First-principles data

At the HSE06 level, LiLa2RuO6 (space group P21/c) (+1% uniaxial strain along [100]) shows a calculated band gap of 2.3 eV.
According to BEEF-vdW, AuPbTeF (space group P4/nmm, no. 129) has a calculated band gap of 0.6 eV.
At the PBEsol level, VFe$_2$Al (space group Fm-3m, no. 225) (+1% biaxial strain in the (001) plane, other dimensions held) shows a calculated band gap of 0.0 eV.
According to HSE06, TiSnPtTe$_6$ (space group Cm, no. 8) (-1.2% biaxial strain in the (010) plane) (remark: doubtful) has a calculated band gap of 0.2 eV.
At the PBEsol level, KInS$_2$ (space group C2, no. 5) shows a calculated band gap of 2.3 eV.
As measured, unstrained LiO (P63/mmc) has an optical gap of 3.0 eV (powder, 295 K, UV/Vis diffuse reflectance). At the QSGW level, Föppl-structure lithium peroxide (-3% biaxial strain in the (10-10) plane) shows a calculated band gap of 7.6 eV.
In experiments on GaTe0.5Se0.5 (alloy, monoclinic, C2/m), the band gap is 1.8 eV (nanostructure, photoluminescence). At the HSE06+D3 level, Ga2TeSe (space group P-6m2) (P-6m2 order with 0% unlike pairs) shows a calculated band gap of 1.2 eV.
At the DD-RSH-CAM level, CsScS2 (space group P63/mmc) shows a calculated band gap of 3.3 eV.
According to r²SCAN, Hg$_4$CdSe$_2$Te$_3$ (space group R3m, no. 160) has a calculated band gap of 0.0 eV.
At the GAM level, Sc$_5$SbS$_4$Te$_5$ (space group P3m1, no. 156) (remark: doubtful: the gap is so narrow that the bands may be crossed or inverted) shows a calculated band gap of 0.1 eV.
According to HSE06, Cs2NiF5 (space group P4/mmm) has a calculated band gap of 3.7 eV.
According to OFR2, CaNi$_3$Si$_2$ (space group P6/mmm, no. 191) (+2% biaxial strain in the (10-10) plane, other dimensions held) has a calculated band gap of 0.0 eV.
According to PBEsol, dihafnium silicide (space group I4/mcm, no. 140) has a calculated band gap of 0.0 eV.
According to PBEsol+SOC, MnPd$_2$Au (space group Fm-3m, no. 225) has a calculated band gap of 0.0 eV.
According to r²SCAN, CoNiCu$_4$Al$_4$ (space group Cm, no. 8) (at 3 GPa) has a calculated band gap of 0.0 eV.
At the HSEsol level, Sc$_2$SbS (space group Pmmn, no. 59) shows a calculated band gap of 0.0 eV.
At the LDA level, WNb3S7Te (space group Pm) (at 4.5 GPa) shows a calculated band gap of 0.0 eV.
According to BEEF-vdW, HfZrS2Se2 (space group C2/m) has a calculated band gap of 0.6 eV.
As measured, unstrained Xe (solid) has a band gap of 9.28 eV (ionization to conduction band bottom). According to HSE06+D3, Xe (space group Im-3m) (+1.2% shear strain between [001] and [110]) has a calculated band gap of 7.4 eV.
At the optB88-vdW level, AgCu$_3$Sn$_3$ (space group I4mm, no. 107) shows a calculated band gap of 0.0 eV.
At the PBEsol level, BaRhIrSn2 (space group I-4m2) (+2.4% biaxial strain in the (100) plane, other dimensions held) shows a calculated band gap of 0.0 eV.
At the PBEsol level, Ir3Se2Te4 (space group C2/m) (+0.75% uniaxial strain along [100]) shows a calculated band gap of 0.0 eV.
According to PBEsol+SOC, TaRuCoGa (space group F-43m, no. 216) (+1% biaxial strain in the (111) plane) has a calculated band gap of 0.0 eV.
Measurements on Cu2GeS3 (Cc) find a band gap of 1.65 eV (powder, 295 K, quantum-efficiency edge). At the HSE06 level, copper germanium sulfide (space group Cm, no. 8) (Cm order) shows a calculated band gap of 0.0 eV.
At the MS-PBEl level, C14 TaCo$_2$ shows a calculated band gap of 0.0 eV.
When Y3GaO6 (Cmc21) at ambient pressure is measured, the band gap is 5.49 eV (powder, UV-visible absorption). At the HLE17 level, Y$_3$GaO$_6$ (space group Cmc2$_1$, no. 36) (at 10 GPa) shows a calculated band gap of 5.0 eV.
According to HSE03, Ti$_5$Mo$_4$ (space group P-3m1, no. 164) (+1.2% biaxial strain in the (10-10) plane) has a calculated band gap of 0.0 eV.
According to TASK, CuGa$_4$AlTe$_8$ (space group P-42m, no. 111) (+3% uniaxial strain along [001]) has a calculated band gap of 0.9 eV.
At the HSE06 level, Ba$_2$CoZnN$_2$ (space group Pmmm, no. 47) shows a calculated band gap of 0.0 eV.
At the HSE06 level, MgIn$_2$SnN$_4$ (space group Pmm2, no. 25) shows a calculated band gap of 0.8 eV.
According to vdW-DF-cx, MgZn$_5$O$_6$ (space group C222, no. 21) has a calculated band gap of 1.2 eV.
According to DD-r2SCANH, C$_2$H$_6$Cl$_2$SO (space group P2$_1$, no. 4) has a calculated band gap of 5.2 eV.